{"formula": "In4C3H10SF12", "sg": "Cm", "xc": "DFT-r2SCAN", "volume [Å³ per atom]": 11.8}
{"formula": "Mo5S16", "sg": "P1", "xc": "r2SCAN+rVV10", "volume [Å³ per atom]": 22.0}
{"formula": "Zn2TeS", "sg": "P3", "xc": "r2SCAN+rVV10", "volume [Å³ per atom]": 23.8}
{"formula": "NiO3Pd2", "sg": "Cm", "xc": "r2SCAN+U", "volume [Å³ per atom]": 11.5}
{"formula": "As5GaSn3", "sg": "Cm", "xc": "r2SCAN+rVV10", "volume [Å³ per atom]": 23.3}
{"formula": "B4Co4MnW3", "sg": "Pm", "xc": "DFT-r2SCAN", "volume [Å³ per atom]": 9.9}
{"formula": "MoV2W", "sg": "F-43m", "xc": "DFT-r2SCAN", "volume [Å³ per atom]": 14.5}
{"formula": "BiNbO4 (bismuth niobate)", "sg": "C2/c", "measured": "BiNbO4 (P-1): volume = 13.55 Å³/atom (diffraction)", "xc": "DFT-r2SCAN", "volume [Å³ per atom]": 13.2}
{"formula": "Al2S6V3", "sg": "P-31c", "xc": "DFT-r2SCAN", "volume [Å³ per atom]": 16.6}
{"formula": "GeTe6Y2Zr", "sg": "C2", "xc": "r2SCAN+rVV10", "volume [Å³ per atom]": 32.9}
{"formula": "O6V3Zn", "sg": "Pc", "xc": "r2SCAN+U", "volume [Å³ per atom]": 10.2}
{"formula": "BaCoO4Pt", "sg": "P1", "xc": "r2SCAN+U", "volume [Å³ per atom]": 13.6}
{"formula": "V4Si", "sg": "C2/c", "xc": "DFT-r2SCAN", "volume [Å³ per atom]": 12.9}
{"formula": "CoIr2NiO6", "sg": "Pmmm", "xc": "r2SCAN+U", "volume [Å³ per atom]": 10.5}
{"formula": "Mn4Ti5", "sg": "R-3", "xc": "DFT-r2SCAN", "volume [Å³ per atom]": 14.7}
{"formula": "KIn4As3", "sg": "P-3m1", "xc": "r2SCAN+rVV10", "volume [Å³ per atom]": 29.4}
{"formula": "MnAuNbS4", "sg": "I222", "xc": "r2SCAN+rVV10", "volume [Å³ per atom]": 23.9}
{"formula": "Rb4S3Se", "sg": "Cmmm", "xc": "r2SCAN+rVV10", "volume [Å³ per atom]": 37.5}
{"formula": "La6O10", "sg": "C2/m", "xc": "DFT-r2SCAN", "volume [Å³ per atom]": 15.9}
{"formula": "Hf3N5Ti", "sg": "C2/m", "xc": "DFT-r2SCAN", "volume [Å³ per atom]": 11.3}
{"formula": "In7MgNa2", "sg": "P-4m2", "xc": "DFT-r2SCAN", "volume [Å³ per atom]": 27.7}
{"formula": "Sb4ScTi3", "sg": "R-3m", "xc": "r2SCAN+rVV10", "volume [Å³ per atom]": 21.4}
{"formula": "AlCo3Mn2", "sg": "P63/mmc", "xc": "DFT-r2SCAN", "volume [Å³ per atom]": 12.7}
{"formula": "Cu5SeS4", "sg": "P-3m1", "xc": "r2SCAN+rVV10", "volume [Å³ per atom]": 17.2}